Calculated properties

| compound | symmetry | system | experiment | theory | remark | result |
|---|---|---|---|---|---|---|
| Zr2Ni2In | P4/mbm | (100) surface, 7.2 Å film | - | PBE | - | vacuum work function 3.76 eV |
| monoclinic Ag2Te(010) slab | - | 4.5 Å slab | - | r2SCAN+D4 | - | computed minimum direct energy gap 0.625 eV |
| NbW3S7Se | P3m1 | neutral S-on-W antisite (site 3 of 3), 36-atom cell | - | r2SCAN+D3(BJ) | doubtful: the average over energy may be far from the value at the Fermi level itself, and can even change the other way | DOS near EF (about ±0.4 eV) 0.252 states/eV per atom |
| Zr2OsCu(110) slab | P4/mmm, No. 123 | 4.6 Å slab | - | PET-OMAD-S (machine-learned potential) | - | surface energy 1.53 J m-2 |
| Cu | - | (0001)-oriented film, t ≈ 13 Å, outermost Cu atoms replaced with Ir | - | LDA | - | DOS near EF (about ±0.2 eV) 0.777 states/eV per atom |
| ordered SnS1.5Se0.5 | R-3m, No. 166 | Br_{Se}, 1 of 4 replaced | - | SevenNet-l3i5+D3(BJ) (machine-learned potential) | - | energy of substitution -0.91 eV |
| rutile GeO2(100) slab | P4_2/mnm, No. 136 | 13.3 Å slab | - | revPBE+D3(BJ) | - | CBM depth below vacuum 6.22 eV |
| ordered Ga0.6Al0.4As | Cm, No. 8 | Ge_{Ga} (site 1 of 3), 1 of 9 replaced | - | r2SCAN | - | unit-cell parameter a 6.992 Å; lattice parameter b 4.035 Å; length of lattice vector c 16.50 Å; average nearest-neighbor distance at the 4-coordinate dopant site 2.508 Å; volumetric strain based on volume per atom 1.074 % |
| TiBrCl | P4/nmm | - | - | RPBE | - | max. atomic spin moment ms 1.685 μB |
| rock-salt YS | Fm-3m | - | volume = 20.65 Å³/atom (diffraction) | LDA | - | mean atomic volume 19.8 Å3/atom |
| Zr3SnSi4S2O14 | Pm, No. 6 | - | - | PW91 | doubtful: it includes the strain energy of another functional's geometry | energy relative to the composition-weighted average of Zr2Si2SO7 and Sn2Si2SO7 in their Cm forms -12.54 meV/atom |
| Ga3Al2InN6 | P31m, No. 157 | - | - | r2SCAN | - | empirically predicted hardness HV 16.27 GPa; polycrystalline P-wave velocity 7.800 km s⁻¹; isotropic aggregate VS 4.427 km s⁻¹; Debye temperature from elastic constants 646.8 K |
| Ca4BiSbO | Cmcm | - | - | r2SCAN | - | mh* (harmonic average over directions) 0.264 m₀; energy relative to the composition-weighted average of Ca4Sb2O and Ca4Bi2O in their I4/mmm forms 0.786 meV/atom |
| Hf3Ti3N4O6 | Amm2 | Cl substituting for O (next to 4 Ti), 16.7% Cl | - | r2SCAN+D3(BJ) | - | total spin moment per cell 1 μB; max. atomic spin moment ms 0.615 μB |
| AgTiGe | - | (10-10)-oriented film, roughly 12 angstroms thick, using the ordered phase's crystallographic axes, outermost silver atoms replaced by zinc | - | PBE | - | mean NN distance 2.637 Å; z_max − z_min of the atomic positions 10.10 Å; first-neighbor distance from a substitutional site to the film's host atoms 2.750 Å |
| 2H-WTe2 | P6_3/mmc, No. 194 | isolated sheet, 4 layers thick | - | rev-vdW-DF2 | - | mean NN distance 2.734 Å; z_max − z_min of the atomic positions 24.86 Å; mean interlayer d-spacing 7.077 Å |